TaWCo6 (P4/mmm) by EAM (force field) → volume 12.3 Å³/atom
TiSiC2 (P63mc) by PBE → volume 11.8 Å³/atom
Al4Cl7 (R-3m), external pressure of 4 GPa by r²SCAN → volume 22.9 Å³/atom
Cs2AuPI6 (P4/mmm) by PBEsol → volume 36.7 Å³/atom
Na2Mn2PAs (P4mm), FM state by PBEsol → volume 16.8 Å³/atom
ScTaO4 (P21/c) by PBE → volume 12.0 Å³/atom
PbGeAs2 (R3m) by PBE+D3(BJ) → volume 30.0 Å³/atom
BP (R-3m) by rVV10 → volume 12.0 Å³/atom; vs observed: BP (F-43m): volume 11.68 Å³/atom (diffraction)
ordered Ta0.75Nb0.25C (Cmmm) by PET-MAD-S 1.6 (machine-learned potential) → volume 11.1 Å³/atom
Cr3Ge (Pm-3m) by PBEsol → volume 11.8 Å³/atom
Zn3S2Se (P3m1) by optB88-vdW → volume 21.5 Å³/atom
Heusler Co2FeGe by r²SCAN → volume 11.6 Å³/atom
GeScSbSe4 (I-4m2) by rev-vdW-DF2 → volume 25.6 Å³/atom
Cs2Rb2Cl3Br (P4mm), ε_biax = +0.8% in the (100) plane by PET-MAD-S 1.6 (machine-learned potential) → volume 34.6 Å³/atom
Zn5S2Se2Te (I-4m2), ε_[001] = +1%, uniaxial by Stillinger-Weber (force field) → volume 22.9 Å³/atom
Nd2FeO4 (I4/mmm) by SevenNet-0 (machine-learned potential) → volume 14.4 Å³/atom
MnFeCoNi5 (Pmm2) by MEAM (force field) → volume 11.3 Å³/atom
Ga2AlN3 (P3m1), ε_biax = +4.5% in the (0001) plane by MACE-MPA-0+D3(BJ) (machine-learned potential) → volume 11.9 Å³/atom
YGa2 (P6/mmm) by PBEsol → volume 20.2 Å³/atom; vs observed: volume 21.10 Å³/atom (diffraction)
Sn2GeC (I212121) by PET-OMAD-S (machine-learned potential) → volume 20.9 Å³/atom
RuCo4Ni2 (Cm), ε_biax = -0.8% in the (010) plane by PET-OMat-S (machine-learned potential) → volume 11.2 Å³/atom
ordered W0.5Mo0.5O3 (Fm-3m), ε_[111] = +1%, uniaxial by PET-OMat-S (machine-learned potential) → volume 14.2 Å³/atom
γ-InSe (R3m), ε_[11-20] = -2%, uniaxial by PBE+D3 → volume 29.9 Å³/atom
ordered Mg0.2Zn0.8O (R-3m), ε_biax = -0.5% in the (0001) plane by PBEsol → volume 9.6 Å³/atom